α-PbO2-type silica
functional: vdW-DF
calculated min. direct gap: 4.967 eV
lab value: SiO2 (P42/mnm): optical gap 8.75 eV (single crystal, 290 K, optical absorption threshold)

zinc-blende BP in F-43m
functional: DFT (PBE)
calculated min. direct gap: 3.475 eV
lab value: BP (F-43m): smallest direct gap 4.25 eV (film, photo- and electroreflectance)

KInP2S7 in C2
functional: RPBE+D3
calculated min. direct gap: 2.225 eV

Sb₂Se₂Te, two-dimensional crystal
functional: hybrid DFT (HSE06)
calculated min. direct gap: 1.396 eV